First-principles data

| crystal | space group | case | functional | mean atomic volume [A^3/atom] | measured |
|---|---|---|---|---|---|
| BiCrO₃ | No. 155 | under uniaxial strain of -2% in the [0001] direction | PBEsol | 12.5 | unstrained BiCrO3 (C2/c): volume 11.79 Å³/atom (130 K, diffraction) |
| CuKN₂V | No. 115 | - | SevenNet-0 (machine-learned potential) | 15.2 | - |
| ordered Cs₀.₅K₀.₅YCdN₂ | No. 121 | - | PBEsol | 23.1 | - |
| ordered W₀.₂₅Mo₀.₇₅Se₀.₅Te₁.₅ | No. 6 | -0.5% (001) biaxial strain | rev-vdW-DF2 | 24.0 | - |
| O₄TaY | No. 115 | under an applied pressure of 3 GPa | PET-OMAD-S (machine-learned potential) | 11.0 | O4TaY (P2/c) at ambient pressure: volume 12.21 Å³/atom (diffraction) |
| GeO₆PbZr | No. 3 | - | PBE | 22.7 | - |
| Sr2SnTiO6 | Pmm2 | - | PBE | 13.2 | - |
| Pb3Si4Ge7 | Cm | - | PET-OMat-S (machine-learned potential) | 26.2 | - |
| Mg2Ag3In3 | P-6m2 | -2.4% biaxial strain in the (0001) plane | LDA | 18.6 | - |
| CHf₄N₃ | No. 166 | under uniaxial strain of +3% in the [0001] direction | PET-OMat-S (machine-learned potential) | 12.1 | - |
| In2PCl | Pmn21 | - | MACE-MPA-0 (machine-learned potential) | 25.7 | - |
| Ge₇Si₅ | No. 146 | - | GFN1-xTB (tight binding) | 23.3 | - |
| S₂W | No. 194 | -1% (0001) biaxial strain | CHGNet 0.3.0+D3(BJ) (machine-learned potential) | 17.6 | unstrained S2W (P63/mmc): volume 17.68 Å³/atom (diffraction) |
| In2GeSiO7 | Cm | +2% biaxial strain in the (001) plane | SevenNet-0 (machine-learned potential) | 13.2 | - |
| W3Mo5N8 | P-3m1 | -1% uniaxial strain along [1-100] | r²SCAN | 10.0 | - |
| ordered CdS₀.₇₅Se₀.₂₅ | No. 160 | - | PBE | 27.0 | - |